YPdAs [P63mc] by HSE06 hybrid DFT => calculated electronic band gap 0.0 eV
TaNi [P4/nmm], (001) surface, 17.3 Å film by HSE06 hybrid DFT => calculated electronic band gap 0.0 eV
ordered WSe0.5Te1.5 [No. 8] by HSEsol => calculated electronic band gap 1.2 eV
Te2Se [R3m] by LDA (VWN) => calculated electronic band gap 0.4 eV
Al2Ge2O7 [No. 14] by DFT-LDA => calculated electronic band gap 3.4 eV
1T-PtS2 [No. 164] by DFT-LDA => calculated electronic band gap 0.5 eV [experiment: band gap 0.95 eV]
CuPdYLa (110) surface [No. 216], 7.5 Å film by HSE06 hybrid DFT => calculated electronic band gap 0.0 eV
NiAuSb (110) surface [No. 216], 8.5 Å film by HSE06 hybrid DFT => calculated electronic band gap 0.0 eV
Ti4In2C [I41/amd] by HSE12s => calculated electronic band gap 0.0 eV
PdMgF6 (10-10) surface [No. 148], 7.2 Å film by r²SCAN+D3(BJ)-ATM => calculated electronic band gap 0.0 eV
Ga2AuSc3 [No. 123] by DFT (PBEsol) => calculated electronic band gap 0.0 eV
Al3Pd4Ti (11-20) surface [No. 166], 8.7 Å film by r²SCAN+SOC => calculated electronic band gap 0.0 eV
Y2GaSi2, (100) film, about 8 Å thick (on the ordered crystal's own axes), with La for the outermost Y by HISS => calculated electronic band gap 0.0 eV
Ti2NbHfC4 [No. 2] by HSE12+SOC => calculated electronic band gap 0.0 eV
ordered MgGe0.5Si0.5N2 [No. 31] by HISS => calculated electronic band gap 5.0 eV
Cu4YAs2 (100) surface [No. 136], 3.7 Å film by DFT (PBEsol) => calculated electronic band gap 0.0 eV
HfScN (11-20) surface [No. 156], 4.8 Å film by HISS => calculated electronic band gap 0.0 eV
Sc5SiSe4 (100) surface [No. 87], 17.1 Å film by HSE06 hybrid DFT => calculated electronic band gap 0.0 eV
ordered CdS0.6Te0.4 [No. 44] by TPSS => calculated electronic band gap 0.4 eV [experiment: CdS0.6Te0.4 (alloy): optical gap 1.54 eV (film, direct allowed transition, Tauc plot)]
VZnLa2O6 (11-20) surface [No. 148], 5.6 Å film by HSE06 hybrid DFT => calculated electronic band gap 3.2 eV
Co4Rh2Ir [No. 12] by HSE06 hybrid DFT => calculated electronic band gap 0.0 eV
SnTe [No. 62] by HSE06 hybrid DFT => calculated electronic band gap 0.5 eV [experiment: SnTe (Fm-3m): band gap 0.2 eV]
ZnCu2SiTe2Se2 [No. 1] by DFT (PBEsol) => calculated electronic band gap 0.2 eV
NbCuO3 [No. 148] by GW (G0W0@HSE06) => calculated electronic band gap 2.2 eV [experiment: NbCuO3 (monoclinic, C2/m): band gap 2.0 eV]